evGW0@PBEsol run on Na2HgSiS3Se (Cm) finished: theoretical smallest direct gap = 2.960 eV
DFT (PBEsol) run on C2 Cu1 Na1 (P4/mmm), ε_biax = -1% in the (110) plane finished: theoretical smallest direct gap = 0.861 eV
HSE06 hybrid DFT run on strontium peroxide (Immm) finished: theoretical smallest direct gap = 4.388 eV
HISS run on LuAlWO6 (P312) finished: theoretical smallest direct gap = 5.371 eV
HSE06+D3 run on ordered GaTe0.5S0.5 (P6_3mc) finished: theoretical smallest direct gap = 1.461 eV
DFT-LDA run on Ga2AlN3 (I-4m2), -0.75% biaxial strain in the (110) plane finished: theoretical smallest direct gap = 2.570 eV [experimental value: Ga2AlN3 (alloy, P63mc): band gap = 4.09 eV (film, photoluminescence peak)]
r2SCAN0 run on As4 Cd1 Sn2 Zn1 (I-4), external pressure of 4.5 GPa finished: theoretical smallest direct gap = 1.689 eV
HSE06 hybrid DFT run on Bi2 Mg6 N1 P1 (Fm-3m) finished: theoretical smallest direct gap = 0.991 eV
HSE06 hybrid DFT run on ordered ZnSe0.125Te0.875 (P-4m2) finished: theoretical smallest direct gap = 2.131 eV
HSE06 hybrid DFT run on Ba2 Br3 H3 O3 Sr1 (R3) finished: theoretical smallest direct gap = 5.518 eV
DFT (PBEsol) run on Br2 Li2 O1 Rb2 (I4/mmm) finished: theoretical smallest direct gap = 2.095 eV
DFT-LDA run on Lu1 Rb1 Te2 (P6_3/mmc) finished: theoretical smallest direct gap = 1.882 eV